Compound; Symmetry; Functional; Result; lab value
zinc-blende CdSe; F-43m; r²SCANh; "shear modulus (isotropic average) 15.7 GPa; Young's modulus of a randomly oriented polycrystal 42.8 GPa; isotropic Poisson's ratio 0.365; single-crystal elastic constant C11 64.6 GPa; single-crystal elastic constant C12 46.8 GPa; single-crystal elastic constant C13 46.8 GPa"; "CdSe (F-43m): Young's modulus = 53 GPa (film, on GaSb (211)B substrate, nanoindentation); CdSe (P63mc): shear modulus = 15.3 GPa, Poisson's ratio = 0.37"
europium; Im-3m, #229; vdW-DF2; unit-cell edge length a 4.429 Å; -
rutile nickel fluoride; P4_2/mnm, #136; DFT-PBE; formation energy from the elements -1.71 eV atom⁻¹; formation enthalpy = -651.4 kJ/mol (298 K)
rutile magnesium fluoride; P4_2/mnm, #136; DFT-r2SCAN; average volume per atom 10.8 Å³/atom; volume = 10.88 Å³/atom (diffraction)